DFT results

Calculations on Na2SiO3 (Cmc21) (-1% biaxial strain in the (010) plane) with PET-OMAD-S (machine-learned potential) yield an average volume per atom of 12.8 Å³ per atom. Measurements on unstrained Na2SiO3 (Cmc21) find a volume of 12.58 Å³/atom (diffraction).
Calculations on wilkmanite (Ni3Se4) (C2/m) (+1.5% biaxial strain in the (010) plane) with BLYP yield an average volume per atom of 19.2 Å³ per atom. In the lab, unstrained Ni3Se4 (C2/m) shows a volume of 16.79 Å³/atom (diffraction).
With SevenNet-l3i5 (machine-learned potential), we obtain for BaSr2Ru3O9 (Cmmm) (-3% biaxial strain in the (100) plane) an average volume per atom of 12.5 Å³ per atom.
With PET-OMat-S (machine-learned potential), we obtain for monoclinic AlIn2Sc3N6 (C2/m) ((001)-plane biaxial strain: +3%) an average volume per atom of 12.1 Å³ per atom.
With MACE-MPA-0 (machine-learned potential), we obtain for cubic AuPt3 (Pm-3m) an average volume per atom of 16.1 Å³ per atom.
Calculations on monoclinic Ge2Bi2Se5 (Cm) with DFT (PBEsol) yield an average volume per atom of 26.5 Å³ per atom.
Calculations on cubic PdTe2 (Pa-3) with optB88-vdW yield an average volume per atom of 26.0 Å³ per atom. As measured, PdTe2 (P-3m1) has a volume of 23.90 Å³/atom (113 K, diffraction).
Calculations on trigonal GaCuS2 (P3m1) with PBE+U yield an average volume per atom of 19.6 Å³ per atom. Experimentally, GaCuS2 (I-42d) has a volume of 18.72 Å³/atom (diffraction).
Calculations on monoclinic Ti2Hf (C2/m) (uniaxial strain ε = -2.4% along [001]) with DFT (PBE) yield an average volume per atom of 19.0 Å³ per atom.
Calculations on InAl2PAs2 (I-4m2) with GFN1-xTB (tight binding) yield an average volume per atom of 23.3 Å³ per atom.
With DFT (PBEsol), we obtain for GaAl2BN4 (Cm) an average volume per atom of 9.5 Å³ per atom.
Calculations on In2Al3Sb5 (R3m) with DFT (PBE) yield an average volume per atom of 32.3 Å³ per atom.
With GFN1-xTB (tight binding), we obtain for GaAlP2 (P3m1) (-1.2% biaxial strain in the (11-20) plane) an average volume per atom of 21.6 Å³ per atom.
Calculations on monoclinic GeC (Pm) with PET-OMat-S (machine-learned potential) yield an average volume per atom of 12.7 Å³ per atom.
With AM05, we obtain for rhombohedral AuAg (R-3m) an average volume per atom of 16.8 Å³ per atom.
Calculations on L21 AlFeCo2 (uniaxial strain ε = +0.5% along [001]) with EAM (force field) yield an average volume per atom of 12.2 Å³ per atom.